Computed values

1. Cu$_2$NiPd$_3$(110) (space group P4/mmm), t$_{film}$ = 4.1 Å: DFT-r2SCAN workfunction 4.98 eV
2. Pd$_{12}$NbZrSb$_2$ (space group I4/mmm): r2SCAN+SOC density of states within about 0.4 eV of the Fermi energy 0.462 states/eV per atom
3. CdPbSeTe (space group P1), point defect Sn$_\text{Pb}$ (next to 3 Se), substituted fraction x = 1/9: DFT (LDA) (remark: doubtful: it includes the strain energy of another functional's geometry) substitution energy 0.09 eV
4. PtCo$_2$(110) (space group I4/mmm), t$_{film}$ = 9.3 Å: DFT (LDA) net spin moment 1.27 μ_B/atom
5. Ni$_7$HfAs$_2$ (space group I4/mmm), neutral point defect V$_\text{As}$, 50-atom supercell, elemental reference states: MACE-MPA-0 (machine-learned potential) defect formation energy 2.52 eV
6. wurtz-stannite CdAg$_2$SiS$_4$, point defect Hg$_\text{Cd}$, substituted fraction x = 1/4: HISS calculated largest gap near E$_F$ 2.561 eV, calculated highest occupied to lowest unoccupied eigenvalue gap 2.561 eV; vs measured: undoped CdAg2SiS4 (Pmn21): band gap 2.56 eV (powder, diffuse reflectance)
7. vacancy-ordered double perovskite K2TiCl6, point defect Sr_K, 1 out of 8: DFT-r2SCAN lattice parameter a 9.770 angstrom, mean dopant-site bond length (CN = 12) 3.349 angstrom, per-atom volume change ΔV/V$_0$ -1.548 %
8. GaPdRu$_2$Sc$_4$ (space group R-3m): WC density of states within about 0.2 eV of the Fermi energy 0.485 states/eV per atom
9. AlRu$_2$Nb (space group Fm-3m), point defect Sn$_\text{Al}$, substituted fraction x = 1/8: rVV10 density of states within about 0.4 eV of the Fermi energy 0.298 states/eV per atom
10. Nb$_5$Ge (space group Cmmm): vdW-DF3-opt1 density of states within about 0.4 eV of the Fermi energy 0.883 states/eV per atom
11. Cd6S2Se3Te (space group Cm), As substituting for Se (site 2 of 3), 1 in 9: PET-OMat-S (machine-learned potential) substitution energy 1.58 eV
12. Co$_2$TiSe$_3$ (space group P2$_1$/m), 2D form, 1 monolayer: DFT-HSE06 largest atomic spin magnetic moment 2.131 μ_B